Formula; Space group; System; Method; Remark; Result; experiment
trigonal TiWCN; P3m1; -; SevenNet-l3i5 (machine-learned potential); -; "G_VRH 147.2 GPa; Young's modulus (Voigt–Reuss–Hill average) 391.0 GPa; elastic constant C11 623.0 GPa; elastic constant C12 312.8 GPa; elastic constant C13 232.1 GPa; elastic constant C33 617.8 GPa"; -
triclinic InGa4As2P3; P1; -; PET-OMat-S+D3(BJ) (machine-learned potential); -; "polycrystalline longitudinal sound velocity 5.119 km/s; S-wave velocity of the polycrystalline material 2.901 km/s; θ_D from elastic constants 341.5 K"; -
fcc Y; Fm-3m; -; DFT (PBEsol); doubtful; "G_VRH 24.73 GPa; VRH Poisson's ratio 0.252; polycrystalline longitudinal sound velocity 3.944 km/s; S-wave velocity of the polycrystalline material 2.272 km/s; θ_D from elastic constants 239.6 K"; "Y (P63/mmc): shear modulus 25.4 GPa (low reliability), Poisson's ratio 0.265 (derived from other measured elastic data), longitudinal speed of sound 4.38 km/s, Debye temperature 240 K (compiled low-temperature limit); Y (α, P63/mmc): transverse speed of sound 2420 m/s, or 2.42 km/s"
rutile GeO2; P42/mnm; (110) surface, 12.5 Å film; DFT (PBEsol); -; ionization energy 7.9 eV; -
monoclinic VCrP2Se8; C2; ultrathin sheet, 2 ML; DFT-LDA; -; "N(E) within ~0.2 eV of E_F 0.499 states/eV per atom; spin polarization near E_F 75.57 %; highest spin moment of any atom 2.791 μ_B"; -
B20 RhGe; -; -; DFT (PBE); -; cell volume per atom 16 Å³/atom; RhGe (Pnma): volume 15.01 Å³/atom (diffraction)
hexagonal Ga2SeS; P-6m2; Ge_Ga defect (next to 1 Ga and 3 Se), 1 of 16 replaced; PBE+D3(BJ); doubtful: the moment doesn't fit the electron count, so bands are partly filled on this k-mesh; "total spin moment per cell 0.556 μ_B; highest spin moment of any atom 0.067 μ_B"; -
tetragonal LaCuGa3; I4mm; Co_Cu defect, 1 of 5 replaced; r2SCAN+rVV10; doubtful: it includes the strain energy of another functional's geometry; substitution energy 0.5 eV; -
rhombohedral Mg2Zn3S3Se2; R3m; -; optB88-vdW; -; m_h* (harmonic average over directions) 0.410 m_0; -
rhombohedral CaHfO2F2; R3m; V_Ca (q = 0) defect, 24-atom cell, μ_i = μ_i(pure element); SevenNet-0 (machine-learned potential); -; formation enthalpy 9.5 eV; -
orthorhombic WRu; Amm2; -; DFT (r2SCAN); doubtful: the average over energy may be far from the value at the Fermi level itself, and can even change the other way; N(E) within ~0.4 eV of E_F 0.700 states/eV per atom; -
Sc2Ta2Al3; Cmmm; neutral Al-on-Sc antisite, 28-atom cell, from the pure elements; PET-OMat-S (machine-learned potential); -; formation enthalpy 0.6 eV; -
orthorhombic TaNbP2; Pmm2; -; DFT (PBEsol); -; N(E) within ~0.2 eV of E_F 0.108 states/eV per atom; -
cubic Mo; Im-3m; -; DFT (PBE); -; "VRH Poisson's ratio 0.303; polycrystalline longitudinal sound velocity 6.431 km/s; S-wave velocity of the polycrystalline material 3.420 km/s; θ_D from elastic constants 453.4 K"; Poisson's ratio 0.293 (bcc, 298 K), longitudinal speed of sound 6475 m/s (293 K), transverse speed of sound 3350 m/s (298 K), Debye temperature 380 K (bcc, mean value)
rhombohedral Cs6OBr4; R-3c; -; DFT (PBEsol); -; E_f -1.7 eV atom⁻¹; -
monoclinic RhSi(001) surface; P2_1/c; 7.7 Å slab; RPBE; -; N(E) within ~0.2 eV of E_F 0.393 states/eV per atom; -
trigonal Ga2AlPAs2(11-20) surface; P3m1; 7.9 Å slab; DFT (PBEsol); -; "avg. NN distance r_NN 2.385 angstrom; slab thickness between the outermost nuclei 6.552 angstrom; min. internuclear distance 2.320 angstrom"; -
Li2CuVS4; P-42m; -; DFT (PBEsol); -; θ_D from elastic constants 225.5 K; -
BiSbI2Br4; -; ultrathin sheet; DFT (PBE); -; electron affinity (EA) 4.2 eV; -
rock-salt PbSe(110) surface; Fm-3m; 6.6 Å slab; hybrid DFT (HSE06); -; computed E_g 0.0 eV; bulk PbSe (cubic, Fm-3m): band gap 0.27 eV (300 K)
tetragonal KNi2S2; I4/mmm; -; DFT (r2SCAN); doubtful; net magnetic moment μ 0.5 Bohr magnetons per atom; -
zinc-blende GaP; -; -; DFT (PBEsol); -; electron band mass 0.31 m_0; electron mass 0.254 m_e
Mg3CdS4; R3m; In substituting for Cd, under -1.5% of biaxial strain in the (111) plane, 1 in 4; PBEsol+D3; -; "computed maximum gap around the Fermi energy 2.184 eV; computed electronic gap between occupied and empty levels 0.000 eV"; -
InGa5P3As3; P31m; (10-10) surface, 6.0 Å film; PW91; -; ionization energy 5.5 eV; -
cubic Hg4Te3Se; P-43m; S_Se defect, 1 of 4 replaced; PET-OMAD-S (machine-learned potential); -; substitution energy 0.1 eV; -
Hf2S3Se; P3m1; neutral S vacancy (site 2 of 3), 24-atom cell; DFT (PBE); doubtful: the moment doesn't fit the electron count, so bands are partly filled on this k-mesh; "total spin moment per cell 1.129 μ_B; highest spin moment of any atom 0.369 μ_B"; -
orthorhombic PdNiGeSi(100) surface; Pmn2_1; 5.2 Å slab; SevenNet-l3i5 (machine-learned potential); -; surface energy σ 1.2 J/m2; -
HfZrTi2S8; P3m1; neutral Ti vacancy (site 2 of 2), 36-atom cell, from the pure elements; MACE-MPA-0+D3(BJ) (machine-learned potential); -; formation enthalpy 5.2 eV; -
Co; Fm-3m; (111) surface, 12.0 Å film; PW91; -; WF 5.1 eV; Co (fcc, Fm-3m): work function 5 eV
VF4; -; O_F defect (1-fold site) in a sheet, x_O = 6.25%; DFT-LDA; -; relative variation of the area per atom -0.468 %; -
tetragonal TiVO4; I-4m2; -; DFT (PBEsol); -; "N(E) within ~0.2 eV of E_F 0.537 states/eV per atom; spin polarization near E_F 95.05 %; highest spin moment of any atom 0.939 μ_B"; -
tetragonal SrPd2AsP; I4mm; V_P (q = 0) defect, 25-atom cell, μ_i = μ_i(pure element); DFT (r2SCAN); -; formation enthalpy 1.5 eV; -